First-principles data

* MgCO<sub>3</sub> (magnesium carbonate) (space group Pnma, orthorhombic): HSE06 calculated band gap 6.74 eV
* K2 O6 Tc1 U1 (space group Fm-3m, cubic): r²SCAN magnetisation 0.00 T, lead of parallel spins over the best other order -47 meV per magnetic atom
* As8 La9 Ni2 (space group R-3m, rhombohedral): r²SCAN net magnetic moment 0.03 μB per atom
* KAgO (space group I4/mmm): PBE net magnetic moment 0.00 μB per atom
* orthorhombic thulium chromite: PBE shear modulus 96.8 GPa, Young's modulus 249 GPa
* Ag2 Gd1 (space group Imma, orthorhombic): r²SCAN volume 22.2 Å³ per atom [expt.: Ag2 Gd1 (I4/mmm): volume 21.84 Å³/atom (diffraction)]
* C1 Fe1 Sc1 (space group P-62m, hexagonal): PBE bulk modulus 206 GPa
* Th<sub>2</sub>S<sub>3</sub> (dithorium trisulfide) (space group Pnma, orthorhombic): r²SCAN (remark: the magnetic order is undecided) net magnetic moment 0.06 μB per atom
* PbSnF<sub>4</sub> (lead tin tetrafluoride) (space group P3<sub>1</sub>21, trigonal): PBE volume 18.0 Å³ per atom
* Cu1 Te3 Tl1 Zr1 (space group Cmcm, orthorhombic): r2SCAN+rVV10 shear modulus 20 GPa, Young's modulus 51 GPa
* Co1 La2 Lu1 O6 (space group P2<sub>1</sub>/c, monoclinic): r²SCAN density 7.96 g/cm³, energy above competing phases 31 meV/atom, cohesive energy 6.54 eV/atom
* O3 Rb1 Ru1 (space group Pm-3m, cubic): r2SCAN+rVV10 volume 12.1 Å³ per atom
* FeCo2Zn (space group Fm-3m): r²SCAN density 8.71 g/cm³, cohesive energy 3.95 eV/atom, states at Fermi level 0.90 per eV per atom
* BiMgO2Br (space group P4mm): r2SCAN+rVV10 volume 18.9 Å³ per atom
* RbCrCl3 (space group Cmcm): HSE06 calculated band gap 3.06 eV
* Lu2NbO5(OH) (space group P21/c): r²SCAN formation energy -3.15 eV per atom
* Ca2 N10 Sr3 (space group C2/m, monoclinic): PBE volume 14.5 Å³ per atom
* BeP<sub>2</sub>O<sub>6</sub> (beryllium polyphosphate) (space group P2<sub>1</sub>/c, monoclinic): r²SCAN net magnetic moment 0.00 μB per atom
* Cu1 Na1 Te1 (space group C2/m, monoclinic): r2SCAN+rVV10 calculated band gap 1.28 eV
* RbNb2O4 (space group Cmc21): r²SCAN density 5.18 g/cm³, energy above competing phases 22 meV/atom, cohesive energy 6.14 eV/atom, states at Fermi level 0.47 per eV per atom
* Ti3Fe4Al (space group I4/mmm): r²SCAN net magnetic moment 0.00 μB per atom
* Os3 Re1 Th2 (space group P6<sub>3</sub>/mmc, hexagonal): r²SCAN volume 19.1 Å³ per atom
* MnSiF<sub>6</sub> (manganese fluosilicate) (space group R-3, rhombohedral), transition: Néel: r2SCAN+U fit to orders mean-field Néel temperature by the fit to orders 2 K, Curie-Weiss temperature by the fit to orders -2 K, magnon bandwidth by the fit to orders 0.000 meV, magnon speed by the fit to orders 0.1 km/s
* Cd4 Cu3 O12 Th1 (space group Im-3, cubic): r²SCAN volume 11.9 Å³ per atom
* BiNi5Te3 (space group Fm-3m): PBEsol formation energy -0.06 eV per atom
* Hg<sub>3</sub>(BO<sub>3</sub>)<sub>2</sub> (mercury(II) orthoborate) (space group R-3c, rhombohedral): r2SCANh calculated band gap 3.91 eV
* KIF2 (space group R-3m): PBE formation energy -1.86 eV per atom
* Cu2 Te3 Ti1 (space group Imm2, orthorhombic): r²SCAN formation energy -0.33 eV per atom
* ScMgSi (space group Pnma): PBE volume 19.1 Å³ per atom
* Ba4Mn2Nb2O11 (space group I4/mmm): r2SCAN+U density 6.08 g/cm³, energy above competing phases 4 meV/atom
* Ir1 Lu1 (space group Fm-3m, cubic): r²SCAN formation energy -0.46 eV per atom [expt.: Ir1 Lu1 (Pm-3m): formation enthalpy -171 kJ/mol, or -0.886 eV/atom (298 K, high temperature calorimetry)]
* manganese metagermanate perovskite: r²SCAN formation energy -1.82 eV per atom